Compound & Space group & Method & Remark & Calculated E_gap [eV] & experimental value \\
\hline
CuAl3As2Se2 & P-4m2, no. 115 & DD-r2SCANH with spin-orbit coupling & - & 2.15 & - \\
Cu3ScSe3 & R-3 & HSE06 & - & 1.68 & - \\
Mg3MnTe4 & P-4m2, no. 115 & r2SCANh & - & 3.43 & - \\
Ca3Al & Pnma, no. 62 & r2SCAN & - & 0.00 & - \\
In2TeO6 & P4_2/mnm, no. 136 & HSE06 & - & 2.45 & - \\
Sb4PSe7 & P-3m1, no. 164 & rev-vdW-DF2 & - & 0.00 & - \\
Zn3Ga2O6 & R3m & HSE06 & - & 2.80 & - \\
AgAlSiTe4 & I-4, no. 82 & DD-r2SCANH with spin-orbit coupling & - & 1.83 & - \\
KVTeO6 & P-31c, no. 163 & HSE06 & - & 3.03 & - \\
LiCuAl2Te4 & I-4, no. 82 & HSE06 & - & 2.63 & - \\
InAlSeS2 & Cmc2_1, no. 36 & r2SCAN+rVV10 & - & 2.09 & - \\
Sr2F5 & R3m, no. 160 & HSE06 & - & 2.51 & - \\
Ag2Al2Te3S & C2, no. 5 & HSE06 & - & 2.13 & - \\
RbLi2P & Pmmn & HSE06 & - & 1.56 & - \\
chalcopyrite MgSnAs2 & - & HSE06 & - & 1.30 & - \\
Li2ZnMnF6 & R-3, no. 148 & HSE06 & - & 5.25 & - \\
RaVSe3 & Cmc2_1, no. 36 & HSE06 & - & 1.20 & - \\
Zr3SnO8 & P-43m & DD-r2SCANH with spin-orbit coupling & - & 6.43 & - \\
CuHg2AlS4 & I-4 & B3LYP & - & 1.49 & - \\
chalcopyrite CuBS2 & - & HSE06 & - & 2.74 & band gap 3.61 eV (powder, UV-Vis diffuse reflectance) \\
In7GaSb8 & F-43m & HSE06 & without spin-orbit coupling & 0.26 & - \\
MgBe2N2 & P-3m1 & r2SCAN & - & 4.78 & - \\
Mg3ZnS4 & Pmn21 & G0W0 with spin-orbit coupling & - & 5.09 & - \\
Mg3MoO6 & R3 & r2SCAN+rVV10 & - & 2.80 & - \\